Calculations on W at the Nb position in η-carbide Cr$_3$Nb$_3$C (sublattice concentration 1/12) with PBEsol yield a density of states within about 0.4 eV of the Fermi level of 0.850 states/eV per atom.
Calculations on a neutral vacant La site in hexagonal lanthanum platinum palladium phosphide (La$_2$PtPdP$_2$) in P-6m2 (24-atom supercell) with HISS yield a density of states within about 0.4 eV of the Fermi level of 0.218 states/eV per atom.
Calculations on tetragonal UPTe in I4/mmm with OFR2 yield a density of states within about 0.4 eV of the Fermi level of 1.369 states/eV per atom, a spin polarisation near the Fermi level of 66.63 % and a largest spin moment on one atom of 1.744 μB. Experiment gives it an ordered moment of 1.44 μB (for U, at liquid helium temperature, by neutron diffraction).
Calculations on a neutral vacant S site (site 3 of 6) in monoclinic W$_3$NbS$_6$Te$_2$ in Cm (24-atom supercell) with LDA (remark: doubtful: the average over energy may be far from the value at the Fermi level itself, and can even change the other way) yield a density of states within about 0.4 eV of the Fermi level of 0.186 states/eV per atom.
With mBEEF, we obtain for C15 Ni$_2$Pr a density of states within about 0.4 eV of the Fermi level of 1.487 states/eV per atom, a spin polarisation near the Fermi level of 69.26 % and a largest spin moment on one atom of 2.207 μB.
With PBEsol, we obtain for tetragonal Ir$_2$Rh$_9$Co intermetallic in P4/mmm (remark: not the ground state) a density of states within about 0.4 eV of the Fermi level of 1.297 states/eV per atom, a spin polarisation near the Fermi level of -0.88 % and a largest spin moment on one atom of 1.564 μB.
Calculations on orthorhombic barium silicide (BaSi$_6$) in Cmcm with PBEsol yield a density of states within about 0.4 eV of the Fermi level of 0.315 states/eV per atom.
Calculations on Mo at the Nb position in tetragonal CaNb$_2$Ru$_3$ intermetallic in P4/mmm (sublattice concentration 1/8) with PBEsol yield a density of states within about 0.4 eV of the Fermi level of 0.834 states/eV per atom.
With PBEsol, we obtain for Pd at the Ni position (9-fold site) in a sheet of tantalum nickel telluride (TaNi$_2$Te$_3$) (sublattice concentration 1/12) a density of states within about 0.4 eV of the Fermi level of 0.561 states/eV per atom.
Calculations on monoclinic lanthanum titanium oxide (LaTi$_3$O$_7$) in P2$_1$/m with mBEEF (remark: doubtful: the average over energy may be far from the value at the Fermi level itself, and can even change the other way) yield a density of states within about 0.4 eV of the Fermi level of 0.267 states/eV per atom.
With PBEsol, we obtain for a neutral Pt-on-Pd antisite in tetragonal VCoPtPd intermetallic in I-4m2 (32-atom supercell) (remark: doubtful) a density of states within about 0.4 eV of the Fermi level of 1.045 states/eV per atom, a spin polarisation near the Fermi level of -36.45 %, a net spin moment of the cell of 4.437 μB and a largest spin moment on one atom of 1.068 μB.
With r2SCAN, we obtain for Si at the Al position in monoclinic AgAl$_4$ intermetallic in C2/m (sublattice concentration 1/24) a density of states within about 0.4 eV of the Fermi level of 0.342 states/eV per atom.
With r2SCAN, we obtain for Ag substituting for Pt (12-fold site) in TiPt2CuAl2 in P2/m (1 in 12) a density of states within about 0.4 eV of the Fermi level of 0.429 states/eV per atom.
With AM05, we obtain for Zn at the In position in tetragonal indium aluminum telluride (In$_2$AlTe$_4$) in I-42m (sublattice concentration 1/8) a density of states within about 0.4 eV of the Fermi level of 0.356 states/eV per atom.
Calculations on Zn substituting for Ga in HfNiGa in P-62m (1 in 9) with HSE06 yield a density of states within about 0.4 eV of the Fermi level of 0.279 states/eV per atom.
With mBEEF, we obtain for neutral O at an interstitial site in monoclinic ordered InP$_{0.8}$As$_{0.2}$ in C2/m (30-atom supercell) a density of states within about 0.4 eV of the Fermi level of 0.351 states/eV per atom.